First-principles data

Crystal	Space group	System	Method	Result	experimental value
tetragonal IrCoV$_{2}$Si$_{2}$	P$\bar{4}$m2, no. 115	-	mBJ	theoretical E$_{g}$^dir 0.654 eV	-
monoclinic W$_{4}$SeTe$_{7}$	Pm, no. 6	-	LDA	theoretical E$_{g}$^dir 0.838 eV	-
monoclinic ZrHfMg$_{2}$N$_{4}$	P2/m, no. 10	-1% biaxial strain in the (001) plane	HSE06	theoretical E$_{g}$^dir 2.039 eV; directional harmonic mean hole mass ⟨1/m$_{h}$*⟩⁻¹ 0.471 m_e; strain energy E$_{s}$ 3.442 meV/atom; average of the two in-plane principal stresses (tension taken as positive) -4.973 GPa	-
triclinic C$_{5}$H$_{5}$NSe$_{3}$	P$\bar{1}$, no. 2	on the lattice of C5H5NTe3	rVV10	theoretical E$_{g}$^dir 0.951 eV	-
orthorhombic Al$_{4}$Se$_{4}$TeS	Pmm2, no. 25	-	mBJ	theoretical E$_{g}$^dir 3.204 eV	-
orthorhombic Th$_{4}$N$_{2}$Bi$_{2}$SO	C222, no. 21	+1.5% biaxial strain in the (100) plane	HSE06	theoretical E$_{g}$^dir 0.573 eV; strain energy E$_{s}$ 5.227 meV/atom; average of the two in-plane principal stresses (tension taken as positive) 2.435 GPa	-
BaLa2CdS5	I4/mcm	-	HSE06	theoretical E$_{g}$^dir 2.064 eV	-
cinnabar (HgS)	P3221	+3% shear strain between [1-100] and [11-20]	HSE06+D3	theoretical E$_{g}$^dir 2.603 eV; directional harmonic mean hole mass ⟨1/m$_{h}$*⟩⁻¹ 1.026 m_e; strain energy E$_{s}$ 0.730 meV/atom; stress in shear 0.300 GPa	unstrained HgS (P3221): band gap 2.0 eV